{"formula": "orthorhombic Hf₃Ni₂Si₃", "sg": "Cmcm, orthorhombic", "case": "-1% biaxial strain in the (001) plane", "xc": "PET-OMat-S (machine-learned potential)", "volume per atom [Å3/atom]": 15.1, "measured": "unstrained Hf3Ni2Si3 (Cmcm): volume 15.35 Å³/atom (diffraction)"}
{"formula": "trigonal Ga₆PAs₅", "sg": "P3m1, trigonal", "case": "-1.2% biaxial strain in the (10-10) plane", "xc": "DFT-PBEsol", "volume per atom [Å3/atom]": 21.8}
{"formula": "RuNbO4", "sg": "I-4m2", "xc": "MACE-MPA-0 (machine-learned potential)", "volume per atom [Å3/atom]": 12.6}
{"formula": "8H-ZnS", "sg": "P6₃mc, hexagonal", "xc": "DFT (r2SCAN)", "volume per atom [Å3/atom]": 19.6, "measured": "volume 19.71 Å³/atom (8-layer polytype, diffraction)"}
{"formula": "trigonal Cu₂GaAlO₄", "sg": "P3̄m1, trigonal", "case": "+0.5% uniaxial strain along [11-20]", "xc": "SevenNet-0 (machine-learned potential)", "volume per atom [Å3/atom]": 10.8}
{"formula": "Ca2SnO4", "sg": "Pbam", "case": "-0.5% uniaxial strain along [001]", "xc": "DFT (r2SCAN)", "volume per atom [Å3/atom]": 13.0, "measured": "unstrained Ca2SnO4 (Pbam): volume 13.02 Å³/atom (diffraction)"}
{"formula": "Co2PtPd", "sg": "Pmmm", "case": "-0.75% biaxial strain in the (001) plane", "xc": "DFT-PBEsol", "volume per atom [Å3/atom]": 12.7}
{"formula": "trigonal Zn₂SSe", "sg": "P3m1, trigonal", "xc": "PET-OMat-S (machine-learned potential)", "volume per atom [Å3/atom]": 21.9}
{"formula": "orthorhombic Sn₂S₃Te", "sg": "Ima2, orthorhombic", "xc": "rSCAN", "volume per atom [Å3/atom]": 26.1}
{"formula": "trigonal In₄Ga₂PAs₅", "sg": "P3m1, trigonal", "case": "at 3 GPa", "xc": "DFT-PBEsol", "volume per atom [Å3/atom]": 24.8}
{"formula": "orthorhombic MgCrB₃O₇", "sg": "Cmme, orthorhombic", "xc": "PBE+U", "volume per atom [Å3/atom]": 8.7}
{"formula": "tetragonal Zn₄TeSe₂S", "sg": "P4̄2m, tetragonal", "xc": "PW91", "volume per atom [Å3/atom]": 24.7}
{"formula": "rutile ZnF2", "sg": "P42/mnm", "xc": "DFT-PBE", "remark": "doubtful: it relaxed to a cell whose proportions differ from the given one's by over 8%", "volume per atom [Å3/atom]": 12.2, "measured": "volume 11.56 Å³/atom (diffraction)"}
{"formula": "NaCl-type SnSe", "case": "+1.5% uniaxial strain along [001]", "xc": "DFT (r2SCAN)", "volume per atom [Å3/atom]": 27.5, "measured": "unstrained SnSe (Fm-3m): volume 27.27 Å³/atom (diffraction)"}
{"formula": "monoclinic V₂TaNbO₈", "sg": "C2/m, monoclinic", "case": "-3% biaxial strain in the (100) plane", "xc": "PET-OMat-S (machine-learned potential)", "volume per atom [Å3/atom]": 11.3}
{"formula": "rhombohedral MgZnO₂", "sg": "R3̄m, rhombohedral", "xc": "PET-OMat-S (machine-learned potential)", "volume per atom [Å3/atom]": 9.9}